| formula | space group | case | method | remark | result | experimental value |
|---|---|---|---|---|---|---|
| ZrSnS2Te2 | No. 8 | neutral Sn-on-Te antisite defect (Sn_Te) (site 1 of 3), 24-atom cell | HSE | - | calculated max. energy gap near EF 0.741 eV; calculated HOMO-LUMO gap 0.741 eV | - |
| Hf3Pd4Bi2Sb2 | No. 42 | Sc atom occupying a Hf lattice site (Sc_Hf) (site 2 of 2), 1 in 9 | HSE | - | calculated max. energy gap near EF 0.336 eV; calculated HOMO-LUMO gap 0.000 eV | - |
| CaMn2NAs | No. 63 | - | r2SCAN+rVV10 | - | calculated max. energy gap near EF 0.617 eV; calculated HOMO-LUMO gap 0.617 eV | - |
| La2FeSnO6 | No. 148 | Y atom occupying a La lattice site (Y_La), 1 in 6 | HSE | not the ground state; doubtful | calculated max. energy gap near EF 2.697 eV | - |
| BN | No. 187 | neutral missing B atom (V_B) (site 2 of 2), 48-atom cell | rVV10 | - | calculated max. energy gap near EF 2.878 eV; calculated HOMO-LUMO gap 0.000 eV | undoped BN (P-6m2): optical gap 6.04 eV (deep-UV cryogenic micro-photoluminescence of the exciton) |
| BeHg2Te3 | No. 156 | neutral missing Te atom (V_Te) (site 6 of 6), 36-atom cell | HSE | doubtful | calculated max. energy gap near EF 0.455 eV | - |
| SrSn2As2 | No. 166 | - | r2SCAN0 | - | calculated max. energy gap near EF 0.861 eV; calculated HOMO-LUMO gap 0.861 eV | - |
| BeBr2 | Ibam | Se substituting for Br, 5% Se | HSE06@PBE | - | calculated max. energy gap near EF 3.991 eV; calculated HOMO-LUMO gap 2.060 eV; total magnetic moment per cell 1 μB; maximum spin magnetic moment on a single atom 0.353 μB | - |
| Nb2S9 | P-1 | - | HSE06+D3(BJ) | - | calculated max. energy gap near EF 2.068 eV; calculated HOMO-LUMO gap 2.068 eV | - |
| Ga7P3As4 | No. 146 | Bi atom occupying an As lattice site (Bi_As) (site 2 of 2), 1 in 8 | HSE | - | calculated max. energy gap near EF 1.644 eV; calculated HOMO-LUMO gap 1.644 eV | - |
| Mg3ZnSn2O8 | No. 44 | - | HSE | - | calculated max. energy gap near EF 4.236 eV; calculated HOMO-LUMO gap 4.236 eV | - |
| Cd3Zn4S4Se3 | No. 160 | neutral interstitial O (O_i), 42-atom cell | HSE | - | calculated max. energy gap near EF 1.900 eV; calculated HOMO-LUMO gap 1.900 eV | - |
| MgSiPAs | I212121 | - | HISS | - | calculated max. energy gap near EF 2.159 eV; calculated HOMO-LUMO gap 2.159 eV | - |
| Ba2Lu2O5 | No. 46 | Se atom occupying an O lattice site (Se_O) (site 1 of 3), 1 in 20 | DD-r2SCANH | - | calculated max. energy gap near EF 4.866 eV; calculated HOMO-LUMO gap 4.866 eV | - |
| Cs2SiF6 | No. 225 | - | HSE | - | calculated max. energy gap near EF 9.395 eV; calculated HOMO-LUMO gap 9.395 eV | - |
| Cu2CdSnS2Se2 | Fmm2 | Pb substituting for Sn, 1 in 4 | r2SCAN+rVV10 | - | calculated max. energy gap near EF 0.292 eV; calculated HOMO-LUMO gap 0.040 eV | - |
| Gd2Si2O7 | No. 12 | neutral missing O atom (V_O) (site 3 of 3), 33-atom cell | HSE | - | calculated max. energy gap near EF 3.944 eV; calculated HOMO-LUMO gap 3.944 eV; total magnetic moment per cell 42 μB; maximum spin magnetic moment on a single atom 6.929 μB | - |
| Ag2In2S3Te | No. 5 | - | HISS | - | calculated max. energy gap near EF 1.768 eV; calculated HOMO-LUMO gap 1.768 eV | - |
| Cd5STe4 | No. 8 | - | PBE0@PBE | - | calculated max. energy gap near EF 1.668 eV; calculated HOMO-LUMO gap 1.668 eV | - |
| Mg5Cd3S8 | No. 81 | neutral Mg-on-Cd antisite defect (Mg_Cd) (site 2 of 2), 32-atom cell | r²SCAN | - | calculated max. energy gap near EF 3.077 eV; calculated HOMO-LUMO gap 3.077 eV | - |
| InAlPSb | No. 25 | neutral Sb-on-P antisite defect (Sb_P) (site 2 of 3), 24-atom cell | HSE | - | calculated max. energy gap near EF 1.079 eV; calculated HOMO-LUMO gap 1.079 eV | - |
| Ge3S2Se | No. 11 | - | HSE | - | calculated max. energy gap near EF 0.897 eV; calculated HOMO-LUMO gap 0.897 eV | - |
| chalcopyrite CuAlS2 | No. 122 | Pd atom occupying an Al lattice site (Pd_Al), 1 in 8 | GGA-PBEsol | doubtful: the moment doesn't fit the electron count, so bands are partly filled on this k-mesh | calculated max. energy gap near EF 1.206 eV; calculated HOMO-LUMO gap 0.000 eV | undoped CuAlS2 (chalcopyrite, I-42d): band gap 3.5 eV (298 K) |
| InGaSe2 | No. 160 | Al atom occupying a Ga lattice site (Al_Ga) (site 1 of 2), 1 in 8 | CAM-B3LYP | - | calculated max. energy gap near EF 3.684 eV; calculated HOMO-LUMO gap 3.684 eV | - |